Computed values

cupric oxide in Cmce, no. 64
functional: PBEsol
cell volume per atom: 10 Å^3/atom
experiment: CuO (C2/c): volume = 10.11 Å³/atom (diffraction)